Calculated properties

MS2 gives columbite NiNb2O6 a spin moment of Ni of 1.62 μB.
r2SCAN+D3 gives Ni2P (P-62m) a spin moment of Ni of 0.00 μB.
OFR2 gives Ni3S4 (Fd-3m) a spin moment of Ni of 0.00 μB.
r2SCAN0 gives BaNiF4 (#36) a spin moment of Ni of 1.76 μB. Experimentally, BaNiF4 (Cmc21) has an ordered moment of 1.96 μB (orthorhombic, for Ni, 4.2 K).
hybrid DFT (HSE06) predicts that LaNi12B6 (Cmc21) has a spin moment of Ni of 0.55 μB.
HSEsol predicts that Ba3NiTa2O9 (#164) has a spin moment of Ni of 1.73 μB.
revTPSS predicts that infinite-layer LaNiO2 has a spin moment of Ni of 0.77 μB.
hybrid DFT (HSE06) gives CaCu5-type LaNi5 (#191) a spin moment of Ni of 0.91 μB.
DFT (r2SCAN) predicts that Heusler Ni2TiIn has a spin moment of Ni of 0.00 μB and a spin moment of Ti of 0.00 μB.
rVV10 gives 1T-NiTe2 (P-3m1) a spin moment of Ni of 0.00 μB.
DFT (r2SCAN) predicts that NiSO4·H2O (C2/c) has a spin moment of Ni of 1.69 μB.
AM05 gives Ni2TiAl (Fm-3m) a spin moment of Ni of 0.00 μB.
BLYP predicts that Ni2SiO4 (#227) has a spin moment of Ni of 1.56 μB. Experimentally, Ni2SiO4 (Pnma) has an ordered moment of 2.03 μB (for Ni, 2 K, neutron powder diffraction).
PBE+D3 predicts that L21 Ni2TiGa has a spin moment of Ni of 0.00 μB and a spin moment of Ti of 0.00 μB.
r2SCAN+D4 predicts that rutile NiF2 has a spin moment of Ni of 1.70 μB. When it is measured, the ordered moment is 2 μB (tetragonal, for Ni, 23 K).
MS2 predicts that NiSO4 (#63) has a spin moment of Ni of 1.67 μB. Measurements on it find an ordered moment of 2.1 μB (orthorhombic, for Ni, 4.2 K).
r2SCAN+D4 gives Ni2MnGa (#225) a spin moment of Ni of 0.55 μB and a spin moment of Mn of 3.63 μB. In experiments on it, the ordered moment is 0.24 μB (L2_1, for Ni, extrapolated to 0 K by fit, polarised neutron scattering) and the ordered moment is 2.74 μB (L2_1, for Mn, extrapolated to 0 K by fit, polarised neutron scattering).
DFT (r2SCAN) predicts that Ni2VGa (#225) has a spin moment of Ni of 0.00 μB and a spin moment of V of 0.00 μB.
rev-vdW-DF2 gives Ni3P (I-4) a spin moment of Ni of 0.00 μB.
revPBE predicts that kagome-staircase Ni3V2O8 has a spin moment of Ni of 1.51 μB. When it is measured, the ordered moment is 2.28 μB (single crystal, for Ni, 0.1 K, single-crystal neutron diffraction).
rVV10 gives millerite (NiS) (R3m) a spin moment of Ni of 0.00 μB. When NiS (B8, P63/mmc) is measured, the ordered moment is 1.5 μB (for Ni, 0 K).
revPBE gives inverse spinel NiFe2O4 (#74) a spin moment of Ni of 1.42 μB and a spin moment of Fe of 3.60 μB. Experiment gives NiFe2O4 (inverse spinel, Fd-3m) an ordered moment of 2.22 μB (for Ni, neutron diffraction) and an ordered moment of 4.73 μB (for Fe, octahedral B site, neutron diffraction).
MS2 gives perovskite KNiF3 a spin moment of Ni of 1.66 μB. Measurements on it find an ordered moment of 2.2 μB (perovskite, for Ni).
r2SCAN+rVV10 gives Ba2NiWO6 (#225) a spin moment of Ni of 1.67 μB. Experiment gives it an ordered moment of 2.3 μB (perovskite, for Ni, neutron diffraction).
r2SCAN0 gives orthorhombic Ruddlesden–Popper La4Ni3O10 (#64) a spin moment of Ni of 1.51 μB.
r2SCAN+D4 gives monoclinic TaNi3 a spin moment of Ni of 0.00 μB.
r2SCAN+D3 gives gamma′-Ni3Al (Pm-3m) a spin moment of Ni of 0.36 μB. Experimentally, Ni3Al (Pm-3m) has an ordered moment of 0.075 μB (cubic Cu3Au type (L1_2), for Ni, magnetisation).
BEEF-vdW gives rocksalt NiO a spin moment of Ni of 1.42 μB. Experiment gives it an ordered moment of 1.9 μB (rhombohedrally distorted rocksalt, antiferromagnetic, for Ni, 7.7 K, neutron powder diffraction).
BEEF-vdW predicts that CdCl2-type NiI2 has a spin moment of Ni of 1.28 μB. As measured, it has an ordered moment of 1.6 μB (for Ni, 4.2 K, neutron diffraction).
vdW-DF2 predicts that C16 Zr2Ni (I4/mcm) has a spin moment of Ni of 0.00 μB.
optB88-vdW predicts that ilmenite NiTiO3 has a spin moment of Ni of 1.49 μB. Experiment gives it an ordered moment of 2.25 μB (ilmenite, for Ni).
PBE0 gives Ni (#225) a spin moment of Ni of 1.04 μB. In experiments on it, the ordered moment is 0.6 μB (fcc, for Ni, 0 K, neutron diffraction).